Computed values

Mg₂SnSiN₄ (I4̄) by PET-OMAD-S (machine-learned potential) => C44 113.1 GPa, Poisson's ratio (Hill) 0.293, longitudinal sound speed in the polycrystalline material 7.529 km s⁻¹, polycrystalline transverse sound velocity 4.070 km s⁻¹, Debye characteristic temperature from elastic data 586.7 K
NiZnSe₂ (R3̄m) by MACE-MPA-0 (machine-learned potential) => C44 31.98 GPa, Poisson's ratio (Hill) 0.332, longitudinal sound speed in the polycrystalline material 4.368 km s⁻¹, polycrystalline transverse sound velocity 2.191 km s⁻¹, Debye characteristic temperature from elastic data 281.4 K
Ga4Al3BN4As4 (P3m1) by PET-OMat-S (machine-learned potential) => C44 49.10 GPa, maximum zone-centre vibrational frequency of the computational cell 812.0 1/cm, mixing energy relative to GaAlNAs and GaBNAs in the P3m1 structure 29.02 meV per atom
VMnAlC (P6̄m2) by PET-OMat-S (machine-learned potential) => C44 112.6 GPa
RbAgC2N2 (R-3) by PET-OMat-S (machine-learned potential) => C44 2.98 GPa, maximum zone-centre vibrational frequency of the computational cell 2181 1/cm
chalcopyrite silver gallium telluride by PBEsol => C44 24.37 GPa, Poisson's ratio (Hill) 0.336, longitudinal sound speed in the polycrystalline material 3.489 km s⁻¹, polycrystalline transverse sound velocity 1.734 km s⁻¹, Debye characteristic temperature from elastic data 186.8 K [experimental value: longitudinal speed of sound = 2.99 km/s, Debye temperature = 212 K (chalcopyrite)]
chalcopyrite CdSiAs2 (I-42d) by LDA => C44 47.17 GPa, Poisson's ratio (Hill) 0.288, longitudinal sound speed in the polycrystalline material 4.763 km s⁻¹, polycrystalline transverse sound velocity 2.597 km s⁻¹, Debye characteristic temperature from elastic data 302.3 K
CdHgSTe (R3m) by PBEsol (remark: doubtful) => C44 11.93 GPa, Poisson's ratio (Hill) 0.376, longitudinal sound speed in the polycrystalline material 3.141 km s⁻¹, polycrystalline transverse sound velocity 1.400 km s⁻¹, Debye characteristic temperature from elastic data 152.1 K